First-principles data

In5AsSb4 (I-4) was studied in HSE06 hybrid DFT, where its volume equals 33.6 Å^3/atom. La$_{2}$AlGe (C2) was studied in SCAN, where its N(E) within ~0.4 eV of E$_{F}$ equals 0.799 states/eV per atom. Ruddlesden–Popper Sr$_{3}$Ti$_{2}$O$_{7}$ (I4/mmm) (+0.75% shear strain between [100] and [001]) was studied in DFT (PBEsol), where its lowest zone-center optical phonon frequency (negative if imaginary) equals 82.68 cm^-1, its direction-averaged optical dielectric constant equals 5.439 and its polarization-averaged long-wavelength refractive index equals 2.332. Experimentally, unstrained Sr3Ti2O7 (I4/mmm) has an electronic permittivity of 4.7 (powder, infrared reflectivity fit). Within rVV10, Ge$_{2}$S$_{3}$ (R$\bar{3}$) (+2% uniaxial strain along [0001]) is found to have an E$_{strained}$ − E$_{unstrained}$ of 0.548 meV atom⁻¹ and a σ (uniaxial, tension positive) of 0.398 GPa. Ca$_{2}$Mn$_{4}$N$_{2}$AsP (Amm2) was studied in DFT (PBEsol) (remark: not the ground state), where its ΔH$_{f}$ equals -0.82 eV/atom. Within DFT (PBEsol), HfNF (R-3m) (remark: without LO-TO splitting) is found to have a highest-frequency Γ mode without LO–TO splitting of 618 cm^-1. Within CHGNet 0.3.0+D3(BJ) (machine-learned potential), LiHgBr3 (C2/m) (-1% biaxial strain in the (001) plane) is found to have a volume of 28.2 Å^3/atom. Zr$_{2}$PtS$_{6}$ (P$\bar{3}$m1) (+3% uniaxial strain along [1-100]) was studied in HSE06+D3, where its theoretical band-gap energy equals 1.28 eV.